First-principles data

compound & space group & system & method & remark & result & measured \\
\hline
ScIn3O6 & R3 & - & DFT-LDA & - & cell volume per atom 12 A^3/atom & - \\
B$_2$CrW & Amm2 & (010) surface plane, 9.1 Å thin film & WC & doubtful: it includes the strain energy of another functional's geometry & γ$_{surf}$ 4.2 J m-2 & - \\
SiGe & C2/c & (001) surface, 9.6 Å film, hydrogen-capped & r²SCAN & - & excess energy per unit surface area vs. the bulk and free H$_2$ molecules 0.192 J m-2 & - \\
PbSiSn$_2$ & Pmm2 & In-on-Sn substitution (In$_\text{Sn}$) (next to 2 Pb and 2 Sn), x_In = 6.25% & GGA-PBE & - & D(E) averaged from about 0.4 eV below to about 0.4 eV above E$_F$ 0.203 states/eV per atom & - \\
Cd$_2$O$_6$SnTi & R3 & neutral Ti-site vacancy (V$_\text{Ti}$), calculated in a cell of 40 atoms & GGA-PBEsol & - & total magnetization of the cell 4 μB; maximum site-projected spin moment 0.405 μB & - \\
ordered Sn$_{0.25}$Si$_{0.75}$ & I$\bar{4}$2d & - & GGA-PBEsol & doubtful: the cell and its end members may not have kept one structure & mixing energy relative to Sn and Si in the I41/amd structure 116.5 meV atom⁻¹ & - \\
HfSSe & C2/m & - & GGA-PBE & doubtful: it includes the strain energy of another functional's geometry & formation enthalpy -1.5 eV atom⁻¹ & - \\
ordered W$_{0.25}$Mo$_{0.75}$N & P$\bar{6}$m2 & neutral Mo-site vacancy (V$_\text{Mo}$) (site 1 of 2), calculated in a cell of 32 atoms & vdW-DF & - & D(E) averaged from about 0.4 eV below to about 0.4 eV above E$_F$ 0.382 states/eV per atom & - \\
AgAsFe & P4/nmm & (001) surface plane, 18.3 Å thin film & r²SCAN & doubtful: it includes the strain energy of another functional's geometry & γ$_{surf}$ 0.8 J m-2 & - \\
InN$_2$Y & P4/mmm & - & r²SCAN & - & cell volume per atom 14 A^3/atom & - \\
ordered PbZr$_{0.5}$Ti$_{0.5}$O$_3$ & Pmm2 & P-on-O substitution (P$_\text{O}$) (next to 2 Zr), x_P = 16.7% & GGA-PBE & doubtful & total magnetization of the cell 0.231 μB; maximum site-projected spin moment 0.067 μB & - \\
β-nickel monoaluminide & - & - & GGA-PBE & - & D(E) averaged from about 0.4 eV below to about 0.4 eV above E$_F$ 0.438 states/eV per atom & - \\
ordered Sn$_{0.25}$Ge$_{0.75}$Se$_{0.5}$Te$_{0.5}$ & Cm & (010) surface plane, 4.1 Å thin film & DFT-LDA & doubtful: it includes the strain energy of another functional's geometry & γ$_{surf}$ 0.3 J m-2 & - \\
ordered Pb$_3$Sn$_2$Se$_{0.5}$S$_{1.5}$Te$_3$ & C2 & - & GGA-PBE & doubtful: it includes the strain energy of another functional's geometry & formation enthalpy -0.4 eV atom⁻¹ & - \\
CdMg$_3$O$_6$Zn$_2$ & P3m1 & neutral Mg-site vacancy (V$_\text{Mg}$) (site 3 of 3), 36-atom supercell, referenced to the pure elements & SevenNet-0 (machine-learned potential) & - & formation energy E$_f$ 7.6 eV & - \\
ordered SnS$_{1.25}$Se$_{0.75}$ & P1 & - & HSE06@PBE & - & theoretical largest eigenvalue gap in the neighborhood of the Fermi level 1.279 eV; theoretical highest occupied to lowest unoccupied eigenvalue gap 1.279 eV & SnS1.25Se0.75 (alloy, P-3m1): optical gap 1.71 eV (300 K, piezoreflectance) \\
ordered Ga$_{0.8}$Al$_{0.2}$As & Cm & - & MS2 & - & theoretical band-gap energy 1.1 eV & Ga0.8Al0.2As (alloy, F-43m): band gap 1.76 eV (film, low temperature, -400 mV bias, photocurrent onset) \\
ordered CdS$_{0.1}$Se$_{0.9}$ & P1 & neutral native Se interstitial (Se$_\text{i}$), calculated in a cell of 40 atoms & PBE0@PBE & - & theoretical largest eigenvalue gap in the neighborhood of the Fermi level 1.940 eV; theoretical highest occupied to lowest unoccupied eigenvalue gap 1.940 eV & - \\
zinc-blende InP & F-43m & neutral F interstitial, 32-atom cell, P-rich & GGA-PBE & - & formation energy E$_f$ -1.9 eV & - \\
GaLu$_3$O$_6$ & R3 & - & PBE+D3 & - & cell volume per atom 13 A^3/atom & - \\
N$_3$Nb$_2$Ta & R32 & B-on-N substitution (B$_\text{N}$), -1% (0001) epitaxial strain, dopant fraction 1/12 & r²SCAN & doubtful: it includes the strain energy of another functional's geometry & ΔE$_{sub}$ 3.5 eV & - \\
chalcopyrite cadmium germanium arsenide & - & (110) surface plane, 16.8 Å thin film & DFT-LDA & - & electron affinity χ 4.4 eV & - \\
Mg$_5$O$_6$Zn & C2/m & neutral Mg-site vacancy (V$_\text{Mg}$) (site 2 of 3), calculated in a cell of 36 atoms & r²SCAN0 & - & theoretical largest eigenvalue gap in the neighborhood of the Fermi level 4.356 eV; theoretical highest occupied to lowest unoccupied eigenvalue gap 1.529 eV; total magnetization of the cell 2 μB; maximum site-projected spin moment 0.484 μB & - \\
ordered Sn$_{0.5}$Ge$_{0.25}$Si$_{0.25}$ & R3m & In-on-Sn substitution (In$_\text{Sn}$) (next to 1 Ge and 3 Si), 1/14 substitution & GGA-PBEsol & - & unit-cell parameter a 4.266 Å; lattice parameter c 20.99 Å; average nearest-neighbor distance at the 4-coordinate dopant site 2.591 Å; volume change per atom -0.706 % & - \\